Simulation summary

Task: estimate the PBE result for Sc₂BN₃ in C2/m, no. 12.
Answer: density of states within about 0.4 eV of the Fermi level 0.075 states/eV per atom

Q: What does PBEsol give for m-zirconium(IV) oxide (+2% axial strain along [001] at fixed cross-section)?
A: The uniaxial stress, positive in tension is 5.304 GPa.

Q: What does PET-OMat-S (machine-learned potential) give for In₂GaAlSb₄ in Pmm2, no. 25?
A: The volume is 33.2 Å³/atom.

Task: estimate the BLYP result for ordered Cd₀.₇₅Zn₀.₂₅S in Cmmm, no. 65 (remark: doubtful: it includes the strain energy of another functional's geometry).
Answer: formation energy -0.50 eV/atom

Q: What does PBEsol give for K₂MgC₂O₆ in R3̄m, no. 166?
A: The density is 2.806 g/cm³, the mean distance to the nearest neighbour is 1.626 Å, the lattice constant a is 5.153 Å, the lattice constant c is 17.18 Å and the mean distance from the Mg site to its 6 nearest neighbours is 2.091 Å.
Experiment gives it a density of 2.671 g/cm³ (single crystal) and a = 5.154, c = 17.288 Å (single crystal, synchrotron single-crystal XRD).

Task: estimate the PET-OMat-S (machine-learned potential) result for Cu in Fm-3m (at 4 GPa).
Answer: volume 11.5 Å³/atom
When Cu (Fm-3m) at ambient pressure is measured, the volume is 11.81 Å³/atom (diffraction).

Q: What does LDA give for InAsO4 in P3121 (+2.4% biaxial strain in the (0001) plane)?
A: The electron effective mass is 0.40 m_e.

Q: What does r2SCAN give for MgZn4O5 in P3m1 (P3m1 order with 10% unlike pairs)?
A: The volume is 11.9 Å³/atom.